## Sc-Ga compound ScGa [Pm-3m]
DFT-r2SCAN results
volume per atom: 19 Å³/atom
expt.: ScGa (Cmcm): volume 19.98 Å³/atom (diffraction)

## PbUO4 [R-3m]
DFT-r2SCAN results
volume per atom: 14 Å³/atom

## ZnIn2Br4 [P21]
r²SCAN+rVV10 results
volume per atom: 32 Å³/atom

## manganese fluoride MnF4 [I41/a]
r²SCAN+U results
volume per atom: 12 Å³/atom